Computed values

At the GGA-PBEsol level, wurtzite HgTe (on the lattice of CdTe) shows an arithmetic mean of the Voigt and Reuss shear moduli of 13.41 GPa, a Hill Young's modulus EH of 36.53 GPa, an elastic constant C11 of 62.95 GPa, an elastic constant C12 of 38.57 GPa, an elastic constant C13 of 29.72 GPa and an elastic constant C33 of 75.01 GPa. Measurements on unstrained HgTe (F-43m) find a shear modulus of 14.7 GPa and a Young's modulus of 39.4 GPa (290 K, Hill average from single-crystal stiffnesses).
At the GGA-PBEsol level, NbTiSiGe (#35) shows an electron-phonon resistivity at 300 K of 43.0 micro-ohm cm.
According to GGA-PBEsol, AlCuCoNb (#99) has a density of 7.729 g/cm³, an average nearest-neighbor distance of 2.499 Å, a unit-cell parameter a of 2.797 Å, a c of 6.658 Å and an avg. NN distance at the Nb site (13 neighbors) of 2.767 Å.
At the PET-OMAD-S (machine-learned potential) level, Ba4Cl5F3 (P-43m) shows a volume per atom of 27.8 Å³/atom.
According to GGA-PBEsol, TaNbC₂ (#129) has an electronic density of states near the Fermi level (within about 0.2 eV) of 0.342 states/eV per atom, an arithmetic mean of the Voigt and Reuss shear moduli of 218.0 GPa, a Hill Young's modulus EH of 536.9 GPa, an elastic constant C11 of 610.9 GPa, an elastic constant C12 of 268.9 GPa and an elastic constant C13 of 123.5 GPa.
According to PET-OMAD-S+D3(BJ) (machine-learned potential), 3R-CuScO₂ (at 5 GPa) has a volume per atom of 11.9 Å³/atom. Experiment gives CuScO2 (R-3m) at ambient pressure a volume of 12.75 Å³/atom (diffraction).
According to rigid-ion Morse (force field), ZnMgO₂ (#166) (+1.5% biaxial strain in the (11-20) plane) has an energy relative to the unstrained structure of 4.564 meV atom⁻¹ and an average in-plane normal stress (+ tensile, − compressive) of 5.137 GPa.
At the HSE level, macedonite (TiPbO₃) (+2.4% biaxial strain in the (001) plane) shows a theoretical direct gap Eg,dir of 3.110 eV.
According to r²SCAN, BN (F-43m) (-1% biaxial strain in the (111) plane) has a direction-averaged hole mass mh (harmonic mean) of 0.502 m₀, an energy relative to the unstrained structure of 4.361 meV atom⁻¹ and an average in-plane normal stress (+ tensile, − compressive) of -11.34 GPa.
At the GGA-PBEsol level, ZnTe (#216) shows a volume per atom of 27.9 Å³/atom. In the lab, it shows a volume of 28.08 Å³/atom (diffraction).
According to GGA-PBEsol, hcp Ru (P63/mmc) has a theoretical energy band gap of 0.00 eV. Experimentally, it has a band gap of 0 eV (hexagonal, a metal, no gap).
According to GGA-PBEsol, Al₂Ti₄CN (#164) has a phonon-limited basal-plane resistivity at 300 K of 25.08 micro-ohm cm, a phonon-limited resistivity along the c axis at 300 K of 49.52 micro-ohm cm, an electron-phonon coupling constant λ of 0.413 and an electronic mean free path at T = 300 K of 7.615 nm. Experiment gives Ti2AlC0.5N0.5 (alloy, MAX phase, P63/mmc) a resistivity of 36 μΩ cm (300 K, residual resistivity ratio 2.86). Experiment gives Ti2AlC0.5N0.5 (alloy, P63/mmc) a resistivity of 43 μΩ cm (300 K).
At the PBEsol+D3 level, GaAlP2 (P3m1) (+2% biaxial strain in the (0001) plane) shows an energy relative to the unstrained structure of 9.634 meV atom⁻¹ and an average in-plane normal stress (+ tensile, − compressive) of 3.639 GPa.
At the r²SCAN level, WAlCO (#156) (on the lattice of AlWCN) shows an ab-plane ρ × λ of 11.05 10⁻¹⁶ Ω m² and a c-axis resistivity scaling figure of merit (ρ0λ) of 34.12 10⁻¹⁶ Ω m².
According to SevenNet-l3i5 (machine-learned potential), B2 LaMg (#221) has a volume per atom of 31.2 Å³/atom. In experiments on it, the volume is 31.05 Å³/atom (diffraction).
According to r²SCAN, GaAlN2 (I-42d) has a theoretical energy band gap of 3.43 eV.